Computed values

Task: estimate the PBEsol result for CsCdTlCl6 (space group P312) (-1.5% biaxial strain in the (0001) plane).
Answer: lowest ω_opt(Γ) (< 0 if imaginary) 43.12 cm-1, mean electronic dielectric constant ε∞ 2.991 and orientationally averaged refractive index in the long-wavelength limit 1.730

Task: estimate the WC result for Gd2O2S (space group P-3m1) (on the lattice of Er2O2S).
Answer: largest single-site spin moment (m_max) 6.876 μ_B
Experimentally, unstrained Gd2O2S (P-3m1) has an ordered moment of 6.78 μB (powder, for Gd, 1.8 K, magnetisation plateau above 12 T).

Q: What does MACE-MPA-0 (machine-learned potential) give for Ga4AlP4Sb (space group Imm2) (-2% biaxial strain in the (001) plane)?
A: The strain energy is 6.196 meV atom⁻¹ and the mean biaxial stress (tension positive) is -2.226 GPa.

Task: estimate the PBEsol result for ScZn₂ (space group Cmmm).
Answer: volume 16.7 Å³ per atom

Q: What does PBEsol give for Hf2WNi (space group P4/mmm)?
A: The electronic density of states near the Fermi level (within about 0.2 eV) is 0.844 states/eV per atom, the average vF is 3.962 10⁵ m/s, the polycrystalline shear modulus in the Voigt-Reuss-Hill approximation is 59.65 GPa, the isotropic Young's modulus in the Voigt–Reuss–Hill (VRH) scheme is 160.4 GPa, the elastic stiffness coefficient c11 is 246.4 GPa and the elastic stiffness coefficient c12 is 155.7 GPa.

Q: What does MACE-MPA-0 (machine-learned potential) give for MgHfAu4Zn2 (space group P4/mmm)?
A: The elastic stiffness coefficient c44 is 44.71 GPa, the ν_VRH is 0.390, the longitudinal sound velocity vl (polycrystalline) is 3.251 km s⁻¹, the transverse elastic wave velocity in the polycrystal is 1.382 km s⁻¹ and the Debye temperature from elastic constants is 179.1 K.

Task: estimate the r²SCAN result for La₂Au₄Zn₂GaSn (space group C222).
Answer: a-axis length 6.266 Å, b lattice parameter 11.22 Å, unit-cell parameter c 6.199 Å, theoretical density 10.55 g cm⁻³ and mean NN distance 2.738 Å

Task: estimate the PET-MAD-S 1.6 (machine-learned potential) result for ScTaMo₄ (space group F4̄3m) (remark: without LO-TO splitting).
Answer: ω_max(Γ) 381 cm-1

Q: What does HISS give for ordered Ta₁.₅Nb₀.₅Mo (space group P4/mmm)?
A: The electronic density of states near the Fermi level (within about 0.2 eV) is 0.761 states/eV per atom.

Task: estimate the MACE-MPA-0 (machine-learned potential) result for Ba2Y2LiAg3 (space group I4mm) (-1.5% uniaxial strain along [001]).
Answer: strain energy 0.969 meV atom⁻¹ and tension-positive uniaxial stress -0.719 GPa

Task: estimate the HSE06 result for AgSn₂ (space group Fm3̄m) (+1.6% biaxial strain in the (111) plane, other dimensions held) (remark: doubtful).
Answer: electronic density of states near the Fermi level (within about 0.2 eV) 0.504 states/eV per atom and average vF 11.16 10⁵ m/s

Task: estimate the optB86b-vdW result for La₂TaNb₃Ru₄ (space group C222) (remark: doubtful: it includes the strain energy of another functional's geometry).
Answer: heat of formation -0.18 eV atom⁻¹

Task: estimate the SevenNet-l3i5 (machine-learned potential) result for Ti₄InN₂S (space group P6̄m2).
Answer: lowest ω_opt(Γ) (< 0 if imaginary) 62.40 cm-1

Q: What does PBEsol give for NaAlAsH (space group P6₃mc)?
A: The average electron effective mass is 0.33 mₑ.

Task: estimate the r²SCAN result for InB₄N₅ (space group I4̄m2) (remark: doubtful).
Answer: average electron effective mass 2.16 mₑ

Q: What does HSE06 give for LiRbTe (space group F4̄3m)?
A: The heat of formation is -0.89 eV atom⁻¹.

Q: What does PBEsol+SOC give for Ru₂Si₃ (space group I4/mmm)?
A: The electronic density of states near the Fermi level (within about 0.2 eV) is 0.772 states/eV per atom, the largest single-site spin moment (m_max) is 0.316 μ_B and the maximum on-site orbital magnetic moment (absolute value) is 0.006 μ_B.

Q: What does r²SCAN give for NaBO₂ (space group Cc)?
A: The lowest ω_opt(Γ) (< 0 if imaginary) is 47.20 cm-1, the mean electronic dielectric constant ε∞ is 2.143 and the orientationally averaged refractive index in the long-wavelength limit is 1.464.
In experiments on NaBO2 (R-3c), the refractive index is 1.57 (at 589 nm, middle principal value).

Q: What does AM05 give for KMgP (space group P4/nmm)?
A: The volume is 25.0 Å³ per atom.

Task: estimate the r2SCAN+D3(BJ) result for Rb₂CaCdF₆ (space group Fm3̄m).
Answer: heat of formation -3.25 eV atom⁻¹

Task: estimate the PBEsol result for Rb2LiBi (space group Cmcm) (+2% biaxial strain in the (001) plane, other dimensions held) (remark: without LO-TO splitting).
Answer: ω_max(Γ) 392 cm-1

Task: estimate the rVV10 result for CuC₂N₃ (space group Cmcm) (+1% biaxial strain in the (010) plane) (remark: doubtful: it relaxed to a cell whose proportions differ from the given one's by over 8%).
Answer: strain energy 0.397 meV atom⁻¹ and mean biaxial stress (tension positive) 0.587 GPa

Task: estimate the rev-vdW-DF2 result for Hf₂TiTe₆ (space group C2/m).
Answer: electronic density of states near the Fermi level (within about 0.2 eV) 0.327 states/eV per atom

Q: What does r²SCAN give for Pt₂Cu₃ (space group C2/m)?
A: The λe-ph is 0.160 and the mean free path of electrons at 300 K is 18.84 nm.